[MACE-MPA-0 (machine-learned potential)] CuHg2GaTe4 (space group No. 82): incompressibility = 38 GPa
[DFT-PBEsol] Pb3GeHg2Te6 (space group No. 65): cell volume per atom = 29.9 A^3/atom
[DFT (r2SCAN)] Nb2V2C3N (space group No. 166): enthalpy of formation = -0.72 eV/atom
[PBEsol+DMFT] ZrTiVN4 (space group Cmc21): largest local d moment surviving at long times in the paramagnet = 0.185 μ_B, largest unscreened (instantaneous) d-shell local moment = 1.612 μ_B, quasiparticle mass enhancement = 1.218
[HSE06+D3(BJ)] WMoS2Te2 (space group P-3m1) (remark: doubtful: it includes the strain energy of another functional's geometry): enthalpy of formation = -0.57 eV/atom
[SevenNet-l3i5 (machine-learned potential)] Ti3Ir2NiZn2Si (space group No. 38): incompressibility = 163 GPa
[HSE06+D3(BJ)] C20H10N2 (space group No. 2): cell volume per atom = 10.1 A^3/atom; vs experimental value: volume 10.24 Å³/atom (100 K, diffraction)
[DFT (LDA)] SnGeBi4Se8 (space group No. 160): calculated lowest direct bandgap = 0.653 eV
[HISS+SOC] Hf2ZrVMn2Si4 (space group Cm), +1.6% uniaxial strain along [010]: calculated band gap = 0.00 eV
[hybrid DFT (HSE06)] Ge3Si3N8 (space group R3), -1.5% uniaxial strain along [0001]: cell volume per atom = 10.2 A^3/atom
[DFT-PBEsol] SrCd2Sb2 (space group No. 164): incompressibility = 43 GPa
[DFT (r2SCAN)] MgZn5Se6 (space group R3): enthalpy of formation = -0.94 eV/atom
[hybrid DFT (HSE06)] GaSnBi2 (space group No. 225): cell volume per atom = 27.5 A^3/atom
[DFT-PBEsol] Mo7Ni (space group No. 229), using the Ta7Ni cell parameters: magnetic moment = 0.00 μ_B/atom
[mBEEF] Pt2Ni3Al5 (space group No. 123): mean density of states in a window of roughly ±0.2 eV centred on EF = 0.374 states/eV per atom
[MACE-MPA-0 (machine-learned potential)] HfO (space group P-62m): cell volume per atom = 12.6 A^3/atom